## InMe3 adsorbed on fluorinated monoclinic HfO2(-111), with 18.3 F per nm², coverage 0.76 per nm², reacted: split into InC2H6 (on F) and CH3 (on Hf), 1 In-C bond opened
HSE06-D3//r2SCAN+rVV10 results
remark: not checked against measurements; the surface is metastable, as it has a lower form; other products may be lower
reactive chemisorption energy, gas-phase reference (negative = exothermic): -1.66 eV

## Ir2Zn11 (space group I-43m, cubic)
rev-vdW-DF2 results
atomic volume: 14 A^3/atom
experiment: volume 14.53 Å³/atom (diffraction)

## substrate-free ZrO2 film 6 cation layers thick, cut parallel to the (001) plane of the tetragonal P42/nmc crystal, ε∥ = -1.5% (biaxial), both faces clean, (hkl) in the 3.6 × 3.6 × 5.2 Å setting
one-shot HSE06 on r2SCAN+rVV10 orbitals and geometries results
remark: not checked against measurements; the k-mesh can miss a band edge
Eea relative to the bulk conduction-band edge (mean of both sides): 2.94 eV

## α-cristobalite SiO2(101) surface with 4.9 single silanol groups per nm², N atom (in NH2; bonded to 2 H, and to O of the surface; accepting an H bond from O, donating an H bond to O) of reacted NH (turned into NH2 (with H from the slab, on O)), adsorbate coverage of 0.61 per nm²
PBEsol ΔSCF on r2SCAN+rVV10 geometries results
remark: not checked against measurements; other products may be lower
N 1s BE shift from N with 3 bonded H neighbors in NH3 vapor: 1.28 eV

## amorphous InGaO_x (In/Ga = 2/1), O atom (bonded to 2 In and 2 Ga; 3.59 Å from the defect) at an O vacancy holding one H (charge +1; as H on metal; the missing O was bonded to 3 In and 1 Ga; nearest metals In at 2.1 Å, Ga at 2.1 Å, In at 2.4 Å, In at 2.6 Å and In at 3.3 Å)
DFT (r2SCAN) results
remark: such values missed their lab check; a learned potential made the glass
C_Q(¹⁷O): 3.86 MHz
electric-field-gradient (EFG) asymmetry η: 0.71

## rutile germanium oxide (space group P4_2/mnm, tetragonal), P substitutional on Ge (P_Ge), defect charge +1, conc. 1E20 cm-3, w/o free-carrier scattering, directional avg.
r2SCAN + T-matrix and Boltzmann transport results
remark: this method missed its lab check on dopants that give free carriers; the defect's scattering is probably a little low
lattice contribution to thermal conductivity at 300 K including boundary scattering with Lb = 20 nm: 13.8 W/(m·K)
lattice contribution to thermal conductivity at 300 K including boundary scattering with Lb = 100 nm: 24.6 W/(m·K)
lattice contribution to thermal conductivity at 300 K including boundary scattering with Lb = 1000 nm: 37.9 W/(m·K)

## Ba-substituted m-phase HfO2 (P21/c) with a Ba cation fraction of 6.25% and a compensating O-vacancy fraction of 3.12%, cell and ions relaxed to zero stress, single Hf30Ba2O62 SQS cell
HSE06 on r2SCAN+rVV10 geometries results
remark: not checked against measurements
HOMO offset relative to the polar orthorhombic Pca2_1 phase, with levels aligned at the anions: -0.06 eV
ΔE_CBM vs polar Pca21 phase (anion alignment): -0.33 eV

## adsorbed cyclic CCCCHCH on the IrAl(110) surface exposing both Al and Ir
optB88-vdW//rev-vdW-DF2 results
remark: the same calculation in rev-vdW-DF2 missed its lab check
E_form using CH4 gas and H2 gas as references: 7.95 eV

## am-Ga2O3, Ga atom (neighbours O at 1.87, 1.89, 1.89, 1.91 and 2.16 Å; nearest metal Ga at 2.80 Å; 4.59 Å from the defect) at an O vacancy (charge +1; the missing O was bonded to 3 Ga; nearest metals Ga at 1.7 Å, Ga at 2.3 Å, Ga at 3.1 Å, Ga at 3.3 Å and Ga at 3.6 Å)
HSE06 on r2SCAN geometries results
remark: a learned potential made the glass; this form is never the stable one in HSE06
local s spin magnetization inside the PAW sphere: 0.002 electrons
p component of the local spin magnetization in the PAW sphere: 0.002 electrons
d-orbital spin population in the atom's PAW sphere: 0.001 electrons

## the reaction CH3C(CH2)(CH3)N* → CH3C(CH3)N* + CH2* on W(110)
harmonic transition-state theory on optB88-vdW//rev-vdW-DF2 results
remark: the same calculation in rev-vdW-DF2 missed its lab check on barriers
log10 of the forward rate constant in s⁻¹ at 200 °C: 7.8
log10 of the forward rate constant in s⁻¹ at 300 °C: 8.8
log10 of the forward rate constant in s⁻¹ at 400 °C: 9.5
log10 kb (s⁻¹ per site, unit coverages) at 300 °C: 4.1

## gas-phase reaction SbH2(iBu) → SbH + isobutane
transition-state theory on CCSD(T)//PBE0-D3(BJ) results
remark: not checked against measurements; the products need a change of spin
log10 of the high-pressure-limit rate constant in s⁻¹ at 200 °C: -6.5
log10 of the high-pressure-limit rate constant in s⁻¹ at 300 °C: -3.0
log10 of the high-pressure-limit rate constant in s⁻¹ at 400 °C: -0.6

## the reaction SiH4* → SiH3* + H* on Si-terminated C54-TiSi2(111) precovered with 7.3 Cl per nm², 1.36 nm² cell
optB88-vdW//rev-vdW-DF2 results
remark: the same calculation in rev-vdW-DF2 missed its lab check on clean surfaces' barriers; the surface itself rearranges; the layer rearranges into a lower form than its reference; the layer has a lower arrangement that the search missed; counts from the reactant's rearranged layer; the top may be too high, as its layer is in a higher form than the reactant's; may include a further rebuilding of the surface
activation energy from the adsorbed reactant: 0.72 eV